DFT results

With LDA, we obtain for Ba2MnVO6 (Pmm2) a density of states within about 0.2 eV of the Fermi level of 0.230 states/eV per atom, a spin polarisation near the Fermi level of -4.14 % and a largest spin moment on one atom of 3.007 μB. With PBEsol, we obtain for Hf3TiVN5 (Imm2) (remark: doubtful) a density of states within about 0.2 eV of the Fermi level of 0.542 states/eV per atom. With PBE, we obtain for WMoCSi (No. 156) (+2% biaxial strain in the (0001) plane) a density of states within about 0.2 eV of the Fermi level of 0.348 states/eV per atom, a mean Fermi velocity of 4.194 10⁵ m/s, an energy relative to the unstrained cell of 13.91 meV/atom and a mean in-plane stress, positive in tension of 8.473 GPa. Calculations on CuNiSe2 (P3m1) with LDA yield a density of states within about 0.2 eV of the Fermi level of 0.982 states/eV per atom and a mean Fermi velocity of 3.685 10⁵ m/s. With PBEsol, we obtain for intermetallic AgCu5Sn2 (No. 25) (-0.8% biaxial strain in the (001) plane) a density of states within about 0.2 eV of the Fermi level of 0.259 states/eV per atom and a mean in-plane stress, positive in tension of -1.046 GPa. With optB88-vdW, we obtain for intermetallic Au2In (No. 38) (+3% biaxial strain in the (001) plane, other dimensions held) a density of states within about 0.2 eV of the Fermi level of 0.297 states/eV per atom. Calculations on intermetallic LiCu (No. 166) with PBE yield a density of states within about 0.2 eV of the Fermi level of 0.340 states/eV per atom and a mean Fermi velocity of 8.986 10⁵ m/s. With PBEsol, we obtain for neodymium palladium silicide (NdPd2Si2) (No. 139) (+2.4% biaxial strain in the (001) plane) (remark: doubtful: the run may have ended in a false, metastable or unconverged electronic or spin state) a density of states within about 0.2 eV of the Fermi level of 3.395 states/eV per atom, a spin polarisation near the Fermi level of 83.11 %, a largest spin moment on one atom of 3.020 μB and an energy relative to the unstrained cell of 52.81 meV/atom. Calculations on NbReS2Te2 (No. 187) with r2SCAN+rVV10 yield a density of states within about 0.2 eV of the Fermi level of 0.940 states/eV per atom. With PBE, we obtain for intermetallic RuCuNi (No. 156) a density of states within about 0.2 eV of the Fermi level of 1.214 states/eV per atom, a mean Fermi velocity of 2.938 10⁵ m/s, a Drude plasma energy (mean over directions) of 5.876 eV, a Drude plasma energy (in the basal plane) of 6.269 eV, a Drude plasma energy (along c) of 4.996 eV and a resistivity times mean free path, ρλ (mean over directions) of 6.290 10⁻¹⁶ Ω m². Experimentally, FePt3 (Pm-3m) has an ordered moment of 3.3 μB (for Fe, neutron diffraction). Calculations on L12 FePt3 (Pm-3m) with LDA (remark: not the ground state) yield a density of states within about 0.2 eV of the Fermi level of 1.191 states/eV per atom, a mean Fermi velocity of 3.040 10⁵ m/s, a spin polarisation near the Fermi level of -38.47 % and a largest spin moment on one atom of 3.170 μB. Calculations on MnFePt6 (P4/mmm) with revTPSS yield a density of states within about 0.2 eV of the Fermi level of 0.755 states/eV per atom, a spin polarisation near the Fermi level of 4.87 % and a largest spin moment on one atom of 3.851 μB. With rev-vdW-DF2, we obtain for Ag3In3AuSb (Pmm2) a density of states within about 0.2 eV of the Fermi level of 0.354 states/eV per atom. Calculations on niobium tantalum carbide (NbTaC2) (No. 123) with revPBE yield a density of states within about 0.2 eV of the Fermi level of 0.340 states/eV per atom and a mean Fermi velocity of 8.453 10⁵ m/s. Experiment gives SrMn2As2 (P-3m1) an ordered moment of 3.6 μB (trigonal CaAl2Si2-type, for Mn, neutron diffraction). With PBE, we obtain for SrMn2As2 (P-3m1) a density of states within about 0.2 eV of the Fermi level of 0.360 states/eV per atom and a largest spin moment on one atom of 3.377 μB. With PBEsol, we obtain for hafnium titanium vanadium nitride (HfTi2V2N5) (No. 166) (-1.6% uniaxial strain along [0001]) a density of states within about 0.2 eV of the Fermi level of 0.498 states/eV per atom, an energy relative to the unstrained cell of 2.754 meV/atom and a uniaxial stress, positive in tension of -5.777 GPa. With LDA, we obtain for Bi2SbGaTe6 (Cm) (+0.75% biaxial strain in the (100) plane) (remark: doubtful) a density of states within about 0.2 eV of the Fermi level of 0.133 states/eV per atom. With TPSS, we obtain for Mg2AsTe2 (P63/mmc) (at 1.5 GPa) a density of states within about 0.2 eV of the Fermi level of 0.718 states/eV per atom. Calculations on intermetallic LaAg2 (No. 191) with PBEsol yield a density of states within about 0.2 eV of the Fermi level of 0.887 states/eV per atom and a mean Fermi velocity of 4.180 10⁵ m/s. Calculations on intermetallic La2CdPb (No. 38) with PBE yield a density of states within about 0.2 eV of the Fermi level of 1.387 states/eV per atom and a mean Fermi velocity of 1.802 10⁵ m/s. Calculations on silver lead tin sulfide (Ag2PbSnS4) (No. 12) (+1.6% uniaxial strain along [100], other dimensions held) with PBEsol yield a density of states within about 0.2 eV of the Fermi level of 0.221 states/eV per atom, an energy relative to the unstrained cell of 1.548 meV/atom and a uniaxial stress, positive in tension of 1.594 GPa. With PBEsol, we obtain for gold aluminum manganese oxide (AuAlMn2O6) (No. 25) (at 5 GPa) a density of states within about 0.2 eV of the Fermi level of 0.390 states/eV per atom, a spin polarisation near the Fermi level of 78.81 % and a largest spin moment on one atom of 3.133 μB. Calculations on magnesium zinc antimonide (MgZn5Sb4) (No. 111) (at 4.5 GPa) with PBE (remark: doubtful) yield a density of states within about 0.2 eV of the Fermi level of 0.170 states/eV per atom. Calculations on lithium chromium telluride (Li2CrTe2) (No. 115) with PBE yield a density of states within about 0.2 eV of the Fermi level of 0.410 states/eV per atom, a spin polarisation near the Fermi level of 100 % and a largest spin moment on one atom of 3.402 μB.